FeCoSn (P63/mmc): theory against experiment

Lattice constant c. Calculations give 5.154 Å with DFT-PBEsol. Experiment gives 5.208 Å (polycrystal, 295 K, powder X-ray diffraction).

Net moment. Calculations give 1.032 μB/atom with PBEsol+SOC, 0.997 μB/atom with LDA (VWN), 1.034 μB/atom with DFT-PBEsol, 1.262 μB/atom with DFT-r2SCAN, 1.113 μB/atom with DFT-PBE, 1.104 μB/atom with EV93 and 1.002 μB/atom with WC. In the lab it is 0.98 μB (saturation moment per atom, polycrystal, 5 K, SQUID magnetometry).

Lattice constant a. Calculations give 4.294 Å with DFT-PBEsol. Experiment gives 4.189 Å (polycrystal, 295 K, powder X-ray diffraction).